{"formula": "ZnCaCl4", "case": "two-dimensional crystal, biaxially strained in plane by +3%", "xc": "DFT (r2SCAN)", "ionization potential (IP) [eV]": 8.21}
{"formula": "PbCs2S3", "sg": "Cmcm", "xc": "DFT (PBE)", "electron band mass [m0]": 0.83}
{"formula": "HfSrS6", "case": "two-dimensional crystal", "xc": "DFT (PBE)", "DOS within ~0.2 eV of EF [states/eV per atom]": 0.330}
{"formula": "PdPtSe2S2", "case": "two-dimensional crystal, uniaxial strain of +1.5% parallel to the shortest primitive vector", "xc": "DFT (r2SCAN)", "remark": "doubtful", "electron affinity χ [eV]": 4.54}
{"formula": "Ga4Te2SeS", "sg": "P3m1", "xc": "HSE06@PBE", "calculated lowest direct band-gap energy E_dir [eV]": 0.505}
{"formula": "ZrBaGe2O7", "sg": "Imma", "xc": "SevenNet-l3i5+D3(BJ) (machine-learned potential)", "mean atomic volume [Å^3/atom]": 12.0}
{"formula": "Fe6LiGe4", "sg": "R-3m", "case": "ε_biax = -0.75% in the (0001) plane", "xc": "PET-OMat-S (machine-learned potential)", "strain energy [meV atom⁻¹]": 1.341, "average in-plane normal stress (+ tensile, − compressive) [GPa]": -2.256}
{"formula": "BiSbSeTe2", "sg": "Cm", "case": "-0.8% axial strain in the [100] direction", "xc": "r2SCAN+D3(BJ)", "a [Å]": 20.50, "unit-cell parameter b [Å]": 4.260, "c-axis lattice parameter [Å]": 7.380, "ρ [g cm⁻³]": 6.912, "average nearest-neighbour interatomic distance [Å]": 2.923, "shortest Se–neighbor distance in the first coordination shell [Å]": 2.712}
{"formula": "Sn4S5Se3", "case": "two-dimensional crystal, +0.5% in-plane uniaxial strain perpendicular to the shortest lattice vector", "xc": "PW91", "remark": "doubtful", "electron affinity χ [eV]": 5.13}
{"formula": "L10 PtZn", "sg": "P4/mmm", "case": "-1.2% biaxial strain in the (001) plane", "experimental value": "unstrained PtZn (P4/mmm): volume 14.40 Å³/atom (diffraction)", "xc": "MACE-MPA-0 (machine-learned potential)", "mean atomic volume [Å^3/atom]": 14.4}
{"formula": "ZnBeSeTe", "sg": "Pmm2", "xc": "hybrid DFT (HSE06)", "calculated band gap [eV]": 2.25}
{"formula": "Al12CuRu", "sg": "Amm2", "xc": "DFT (r2SCAN)", "calculated band gap [eV]": 0.00}
{"formula": "Ti2P4Se", "sg": "P-6m2", "xc": "DFT (PBE)", "formation energy [eV/atom]": -0.10}
{"formula": "MnDyGe3", "sg": "P6_3/mmc", "xc": "DFT (PBE)", "formation energy [eV/atom]": -0.35}
{"formula": "SiGe", "sg": "P6_3/mmc", "xc": "revPBE", "remark": "doubtful: it includes the strain energy of another functional's geometry", "energy difference ΔE with respect to the Cm phase [meV atom⁻¹]": 349.5}
{"formula": "Ga8Fe4Nd", "sg": "I4/mmm", "xc": "DFT (PBE)", "mean atomic volume [Å^3/atom]": 15.1}